Task: estimate the DFT-HSE06 result for Sb substituting for Si in K3SiTe3 in C2/m (1 in 4).
Answer: computed widest gap near the Fermi level 1.212 eV and computed gap between filled and empty levels 0.000 eV

Q: What does r2SCAN+D3(BJ) give for S substituting for Se (site 1 of 2) in YCu2BiO2Se2 in P4mm (1 in 8)?
A: The computed widest gap near the Fermi level is 0.929 eV and the computed gap between filled and empty levels is 0.929 eV.

Q: What does HSE12s give for a freestanding sheet of CdSn2O2Br2?
A: The computed widest gap near the Fermi level is 3.325 eV and the computed gap between filled and empty levels is 3.325 eV.

Q: What does DFT-HSE06 give for Se_{I} (5-fold site) in lithium magnesium iodide (Li2MgI4) in Cmmm (1 out of 16)?
A: The computed widest gap near the Fermi level is 2.803 eV, the computed gap between filled and empty levels is 1.389 eV, the net spin moment of the cell is 1 μB and the largest spin moment on one atom is 0.599 μB.

Task: estimate the AM05 result for intermetallic LiZrRhSn in F-43m.
Answer: computed widest gap near the Fermi level 1.323 eV and computed gap between filled and empty levels 1.323 eV

Task: estimate the revPBE0 result for Bi_{As} in zinc-blende aluminum arsenide in F-43m (6.25% Bi substitution).
Answer: computed widest gap near the Fermi level 2.485 eV and computed gap between filled and empty levels 2.485 eV
Experiment gives undoped AlAs (zinc blende, F-43m) a band gap of 2.2 eV (300 K).

Q: What does SCAN+rVV10 give for Si_{P} (site 3 of 4) in Al8P5As3 in Cm (1 out of 10)?
A: The computed widest gap near the Fermi level is 1.771 eV and the computed gap between filled and empty levels is 0.000 eV.

Q: What does DFT-HSE06 give for Zr substituting for Ag in delafossite AgInO2 in R-3m (1 in 16)?
A: The computed widest gap near the Fermi level is 1.159 eV and the computed gap between filled and empty levels is 0.000 eV.
Experimentally, undoped AgInO2 (3-layer polytype, R-3m) has a band gap of 2.1 eV (powder, diffuse reflectance).

Q: What does DFT-HSE06 give for P_{S} in manganese sulfide (MnS) in I-4m2 (1 out of 16)?
A: The computed widest gap near the Fermi level is 1.687 eV, the computed gap between filled and empty levels is 0.552 eV, the net spin moment of the cell is 1 μB and the largest spin moment on one atom is 4.308 μB.

Q: What does DFT-PBEsol give for neutral H_{i} in rubidium lithium palladium fluoride (RbLiPdF6) in P312 (27-atom simulation cell) (remark: doubtful)?
A: The computed widest gap near the Fermi level is 0.638 eV.

Task: estimate the DFT-HSE06 result for MgMn2P2O8F2 in P1.
Answer: computed widest gap near the Fermi level 3.359 eV, computed gap between filled and empty levels 3.359 eV and largest spin moment on one atom 3.467 μB

Q: What does DD-RSH-CAM give for neutral Vac_{S} (3-fold site) in La4MnOS6 in P6_3mc (24-atom simulation cell) (remark: not the ground state)?
A: The computed widest gap near the Fermi level is 2.020 eV, the computed gap between filled and empty levels is 0.801 eV, the net spin moment of the cell is 10 μB and the largest spin moment on one atom is 4.601 μB.

Q: What does HSE12 give for Co_{Li} in lithium calcium gallium nitride (LiCaGaN2) in P2_1/c (25% Co substitution)?
A: The computed widest gap near the Fermi level is 2.157 eV, the computed gap between filled and empty levels is 2.157 eV, the net spin moment of the cell is 2 μB and the largest spin moment on one atom is 1.907 μB.

Q: What does DFT-HSE06 give for Gd_{Lu} in fergusonite lutetium niobate (1 out of 4)?
A: The computed widest gap near the Fermi level is 5.143 eV, the computed gap between filled and empty levels is 5.143 eV, the net spin moment of the cell is 7 μB and the largest spin moment on one atom is 6.841 μB.

Task: estimate the DFT (LDA) result for I_{Br} in cesium silver bismuth bromide (Cs2AgBiBr6) in I4/mmm (1 out of 18).
Answer: computed widest gap near the Fermi level 0.977 eV and computed gap between filled and empty levels 0.977 eV
In the lab, undoped Cs2AgBiBr6 (double perovskite, Fm-3m) shows a band gap of 1.95 eV (diffuse reflectance).

Task: estimate the RS-DDH result for neutral Sc_{Sb} in ScSbO4 in I4_1md (24-atom simulation cell).
Answer: computed widest gap near the Fermi level 2.183 eV, computed gap between filled and empty levels 1.684 eV, net spin moment of the cell 2 μB and largest spin moment on one atom 0.669 μB

Q: What does r2SCAN+rVV10 give for neutral Vac_{O} (next to 1 As and 1 Fe) in H2CuFe2As2O10 in P-1 (34-atom simulation cell) (remark: not the ground state)?
A: The computed widest gap near the Fermi level is 0.828 eV and the computed gap between filled and empty levels is 0.828 eV.

Q: What does DFT-HSE06 give for Gd_{Ba} in scheelite-type barium tungstate in I4_1/a (1 out of 4)?
A: The computed widest gap near the Fermi level is 4.272 eV, the computed gap between filled and empty levels is 0.408 eV, the net spin moment of the cell is 6 μB and the largest spin moment on one atom is 6.835 μB.

Task: estimate the r2SCANh result for Al2Se3 in P3m1.
Answer: computed widest gap near the Fermi level 2.308 eV and computed gap between filled and empty levels 2.308 eV
Experiment gives Al2Se3 (defect wurtzite, P63mc) a band gap of 3.1 eV (300 K).

Q: What does DFT-HSE06 give for tetragonal yttrium niobate?
A: The computed widest gap near the Fermi level is 5.576 eV and the computed gap between filled and empty levels is 5.576 eV.
Measurements on YNbO4 (monoclinic fergusonite, C2/c) find a band gap of 4.56 eV (powder, 300 K, diffuse reflectance).

Q: What does DFT-HSE06 give for Ni_{Mn} in orthorhombic perovskite potassium manganese fluoride in Pnma (1 out of 8) (remark: not the ground state)?
A: The computed widest gap near the Fermi level is 3.895 eV, the computed gap between filled and empty levels is 3.895 eV, the net spin moment of the cell is 37 μB and the largest spin moment on one atom is 4.466 μB.

Task: estimate the DFT-HSE06 result for Bi substituting for Pt (site 4 of 4) in a sheet of Pt4S3Se5 (25% Bi) (remark: doubtful: a missing or small moment may come from starting with too little spin, or none).
Answer: computed widest gap near the Fermi level 0.945 eV, computed gap between filled and empty levels 0.000 eV, net spin moment of the cell 0.000 μB and largest spin moment on one atom 0.000 μB

Q: What does DFT-HSE06 give for Na2ZnGeO4 in Pc?
A: The computed widest gap near the Fermi level is 4.557 eV and the computed gap between filled and empty levels is 4.557 eV.

Task: estimate the vdW-DF2 result for B_{Ge} in zinc germanate (Zn2GeO4) in I4_1/amd (1 out of 4) (remark: doubtful).
Answer: computed widest gap near the Fermi level 0.761 eV
When undoped Zn2GeO4 (R-3) is measured, the band gap is 4.68 eV.